We ran DFT (PBEsol) on GeMoO4 [C2/m, monoclinic] and found that its bulk elastic modulus is 251 GPa.
We ran r2SCAN+DMFT at 600 K with no U on the anions, paramagnetic, from the conductivity under 0.5 eV on InTi3N2 [P63/mmc, hexagonal] and found that its effective plasma frequency ωp from the DMFT optical spectral weight below 0.5 eV is 3.75 eV.
When Sc3MgRu2 [P4/mmm, tetragonal] is calculated with DFT (PBEsol), the bulk elastic modulus is 86 GPa.
We ran r2SCAN meta-GGA on the (210) face of Cr3Si-type V3As and found that its γ_surf is 2.47 J/m^2.
We ran HSEsol on SnMoO4 [I41md] and found that its optical dielectric constant is 6.91, its lowest optical phonon frequency at Γ is 130 1/cm and its frequency of the highest optical mode at the Γ point (LO–TO splitting included) is 777 1/cm.
We ran HSE06 hybrid DFT on rock-salt BaS [Fm-3m] and found that its calculated minimum direct band gap is 3.27 eV, its calculated energy gap including spin-orbit interaction is 3.08 eV, its ρ is 4.27 g/cm³ and its decomposition energy (negative if stable) is -324 meV per atom. When it is measured, the smallest direct gap is 3.94 eV (NaCl type, single crystal, 2 K, direct gap at X point), the band gap is 3.78 eV and the density is 4.25 g/cm³.
We ran r2SCAN meta-GGA on Lu2TeO6 [P42/mnm, tetragonal] and found that its ρ is 8.12 g/cm³, its decomposition energy (negative if stable) is 46 meV per atom and its cohesive energy is 5.81 eV/atom.
When YInTe2 [R-3m, rhombohedral] is calculated with HSE06 hybrid DFT, the calculated band-gap energy is 0.49 eV.
When MgMoO4 [P-1, triclinic] (treated as non-magnetic) is calculated with r2SCAN meta-GGA, the ρ is 4.69 g/cm³ and the cohesive energy is 5.59 eV/atom.
We ran r2SCAN meta-GGA on Pd5ZnSe [P4/mmm] and found that its magnetization M is 0.00 μB per atom.
When spinel CdCr2O4 is calculated with r2SCAN meta-GGA, the shear modulus is 56 GPa and the Young modulus is 152 GPa.
We ran r2SCAN meta-GGA on wurtzite-stannite Cu2FeSiSe4 and found that its TD-DFT optical penetration depth δp at λ = 30.4 nm is 56.7 nm, its TD-DFT optical penetration depth δp at λ = 58.4 nm is 18.3 nm, its reflectivity at 30.4 nm (TDDFT) is 0.23 % and its reflectivity at 58.4 nm (TDDFT) is 6.3 %.
When Y3InN2 [P63/mmc, hexagonal] (temperature: 300, mass of: In, mass: 27.0) is calculated with Boltzmann equation in the hybrid HSE06, with In's mass set to 27, the phonon ⟨Γ/ω⟩ at 300 K (HSE06, BTE, modified mass for one element) is 1.35 %, the proportion of lattice thermal conductivity due to interband phonon tunnelling at 300 K (Boltzmann transport, HSE06, modified mass for one element) is 2.04 %, the HSE06-BTE ratio of four-phonon to total scattering for heat-conducting modes at T = 300 K, with the mass of one atomic species altered is 12.1 % and the phonon mean free path at 50% cumulative lattice thermal conductivity at 300 K (BTE, HSE06, one element's mass changed) is 26.8 nm.
We ran r2SCAN meta-GGA on ThScSn [P63/mmc] and found that its ρ is 8.40 g/cm³, its decomposition energy (negative if stable) is 9 meV per atom, its cohesive energy is 4.98 eV/atom and its DOS(EF) is 1.02 per eV per atom.
We ran r2SCAN meta-GGA on BaSb2O(BO3)2 [P21/m, monoclinic] (treated as non-magnetic) and found that its V/N is 17.4 Å³ per atom.
We ran r2SCAN meta-GGA on the (10-14) surface of Th2C [R-3m] and found that its γ_surf is 1.01 J/m^2.
We ran r2SCAN meta-GGA on Cs3P7 [P41, tetragonal] and found that its shear modulus is 5 GPa and its Young modulus is 14 GPa.
We ran Boltzmann equation in the hybrid HSE06 on Lu3Os3Ga8Sb [Pm-3m, cubic] and found that its coherence fraction κC/κL at 300 K (HSE06, BTE) is 8.52 % and its mean ratio of phonon linewidth to phonon frequency at 300 K from the Boltzmann equation with HSE06 force constants is 1.96 %.
When Th6Cd23 [Fm-3m, cubic] is calculated with r2SCAN meta-GGA, the magnetization M is 0.07 μB per atom.
We ran r2SCAN+rVV10 on Ba2NdAlO5 [P21] and found that its bulk elastic modulus is 69 GPa.
When BaP2 [P21/c, monoclinic] is calculated with r2SCAN+rVV10, the magnetization M is 0.00 μB per atom.
When chalcopyrite BeGeAs2 is calculated with r2SCAN with the gap of HSE06, with independent particles, the largest principal refractive index at 1550 nm is 3.33.
We ran r2SCAN meta-GGA on ScZr2N3 [C2/m, monoclinic] and found that its shear modulus is 172 GPa and its Young modulus is 418 GPa.
We ran r2SCAN0 on orthorhombic Ba2SiO4 (remark: without LO-TO splitting) and found that its highest phonon wavenumber at q = 0 (without LO–TO splitting) is 964 1/cm. Experimentally, it has a highest zone-centre phonon of 910 cm⁻¹ (powder, Raman).
When RbSn3As3 [Pnma, orthorhombic] is calculated with Boltzmann equation in r2SCAN+rVV10, the off-diagonal share of the lattice thermal conductivity at 300 K from r2SCAN Boltzmann transport is 5.51 %, the max/min LTC anisotropy at 300 K (DFT-r2SCAN + BTE) is 7.81, the r2SCAN BTE phonon thermal conductivity κph in the direction of poorest heat conduction at 300 K is 0.45 W/mK, the average phonon linewidth-to-frequency ratio at 300 K from the Boltzmann transport equation with r2SCAN is 1.11 % and the Tr(κL)/3 at 300 K from DFT (r2SCAN) and the Boltzmann transport equation is 1.61 W/mK.
When GaVO4 [Cmcm] (temperature: 300) is calculated with r2SCAN+U, the lattice thermal conductivity along the c axis at 300 K (BTE, r2SCAN+U) is 10.95 W/mK.
We ran G0W0 with spin-orbit coupling on Rb2Zn3SiP4 [C222, orthorhombic] and found that its calculated band-gap energy is 1.68 eV.
We ran r2SCAN meta-GGA on the (110) face of Pd4Te [Fdd2, orthorhombic] and found that its γ_surf is 0.99 J/m^2.
We ran phonons alone in r2SCAN, at 300 K on CaNiIn2 [Cmcm, orthorhombic] and found that its 300 K mean free path of conduction electrons is 10.5 nm and its phonon-limited electrical resistivity at 300 K (r2SCAN, including any spin-orbit correction) is 14.85 micro-ohm cm.
When BaSrZrNbO6 [F-43m, cubic] is calculated with HSE06 hybrid DFT, the calculated band-gap energy is 0.00 eV.
We ran r2SCAN+rVV10 on Cu3In3O8 [P-1, triclinic] and found that its V/N is 12.5 Å³ per atom.
We ran r2SCAN+rVV10 on the (010) surface of K4ZnBi2 [C2221] and found that its ionization potential (IP) is 2.39 eV.